| Crystal | Space group | System | Functional | Remark | Computed minimum vertical band gap [eV] | measured |
|---|---|---|---|---|---|---|
| orthorhombic silica | Ima2 | - | PBE | - | 5.862 | SiO2 (P42/mnm): optical gap = 8.75 eV (single crystal, 290 K, optical absorption threshold) |
| K2TaSbO6 | Fm-3m | - | PBE+U | - | 1.752 | - |
| GeSc2SeTe3 | Imm2 | -3.6% biaxial strain in the (001) plane | revPBE | doubtful: the gap is so narrow that the bands may be crossed or inverted | 0.430 | - |
| W$_2$MoS$_6$ | - | ultrathin sheet, in-plane uniaxial ε = +2.4%, ⊥ shortest lattice translation | r2SCAN | - | 1.871 | - |
| monoclinic GaAlNP | Cm | +1.6% biaxial strain parallel to (001) | LDA | - | 0.178 | - |
| zinc-blende copper(I) chloride | F$\bar{4}$3m | +2% strain along [001], no Poisson relaxation | PBEsol | - | 0.502 | unstrained CuCl (F-43m): band gap = 3.4 eV (4 K) |
| trigonal magnesium germanium nitride | P3m1 | under biaxial strain of +1% in the (0001) plane, other dimensions fixed | HSE03 | - | 0.873 | MgGeN2 (Pna21): band gap = 4.28 eV (film, optical transmittance) |
| Cd4S3Se | Cm | -3% biaxial strain in the (001) plane | HSE06@PBE | - | 1.670 | - |
| orthorhombic KLaZr$_2$O$_6$ | Pmm2 | - | SCAN | - | 4.092 | - |
| cubic PTO | Pm$\bar{3}$m | optimized from Pm-3m input geometry | PBEsol0 | - | 3.398 | - |
| rock-salt aluminum nitride | - | [001], [110] shear strain component = +1.2% | r2SCAN | - | 6.190 | AlN (F-43m): smallest direct gap = 5.93 eV (film, spectroscopic ellipsometry) |
| orthorhombic zirconium silicate | Cmmm | with the lattice vectors of ZrGeO$_4$ | PBE | - | 1.121 | - |
| Zr$_3$Se$_4$S$_2$ | - | ultrathin sheet | HSE06@PBE | - | 2.280 | - |
| 6H-silicon carbide | P6$_3$mc | +1.5% biaxial strain parallel to (0001) | revPBE | - | 3.137 | unstrained SiC (3C, F-43m): smallest direct gap = 6.0 eV (298 K) |
| rhombohedral ordered Mg$_{0.5}$Cd$_{0.5}$SnO$_3$ | R3 | - | r2SCAN | - | 2.533 | - |
| monoclinic ordered Ga$_{0.25}$Al$_{0.75}$N | Pm | - | PBE+D3(BJ) | - | 3.440 | Ga0.25Al0.75N (alloy, wurtzite, P63mc): band gap = 5.25 eV (film, 300 K, deep-UV photoluminescence) |
| HgZnS2 | Cm | -0.75% biaxial strain in the (010) plane | PBE0@PBE | - | 2.191 | - |
| Pb2TiSnO6 | Pmm2 | at 8 GPa | HSEsol | - | 3.679 | - |
| monoclinic Cs$_4$SnO$_4$ | C2/c | - | r2SCAN | - | 2.928 | - |
| cubic tin nitride | I$\bar{4}$3d | - | HSE06@PBE | - | 1.046 | Sn3N4 (γ, spinel, Fd-3m): band gap = 1.55 eV |
| trigonal ordered K$_{1.5}$Na$_{0.5}$TeO$_3$ | P$\bar{3}$ | under biaxial strain of -3.6% in the (0001) plane, other dimensions fixed | HSE06 | - | 5.041 | - |
| trigonal ordered Mg$_{0.25}$Zn$_{0.75}$S | P3m1 | uniaxially strained by -1.2% along [0001] | r2SCAN+D3(BJ) | - | 3.015 | Mg0.25Zn0.75S (alloy, P63mc): band gap = 3.95 eV (film, 300 K, optical transmission) |
| β-silicon nitride | - | +2% strain along [0001], no Poisson relaxation | LDA | - | 3.995 | unstrained Si3N4 (cubic spinel, Fd-3m): band gap = 4.8 eV (powder, soft X-ray absorption and emission spectroscopy) |
| HgZnTe2 | P3m1 | +0.5% uniaxial strain along [0001] | PBE0 | - | 1.457 | - |
| hexagonal ZrMoS$_4$ | P$\bar{6}$m2 | uniaxially strained by +0.8% along [0001] | GFN1-xTB (tight binding) | doubtful: it relaxed to a cell whose proportions differ from the given one's by over 8% | 0.819 | - |
| cristobalite-type boron arsenate | I$\bar{4}$ | +3% biaxial strain parallel to (001) | HSE06@PBE | - | 6.639 | - |
| trigonal PbZn$_5$STe$_5$ | P3m1 | - | rev-vdW-DF2 | doubtful: the gap is so narrow that the bands may be crossed or inverted | 0.364 | - |
| monoclinic ordered Cd$_{0.5}$Zn$_{0.5}$MoO$_4$ | P2 | +0.8% biaxial strain parallel to (100) | PBE0@PBE | - | 4.732 | - |
| tetragonal ordered BaZr$_{0.5}$Ti$_{0.5}$O$_3$ | P4/mmm | P = 16 GPa | PBE | - | 2.092 | - |
| rhombohedral iron(III) bromide | R$\bar{3}$ | - | r2SCAN+rVV10 | - | 1.157 | - |
| WZ gallium arsenide | - | - | HSEsol | doubtful: the result may owe much to the strain of another method's geometry | 0.917 | GaAs (F-43m): band gap = 1.42 eV (300 K, bulk) |
| TaMo2ReS8 | Pmm2 | -1% biaxial strain in the (010) plane | vdW-DF-C09 | - | 1.475 | - |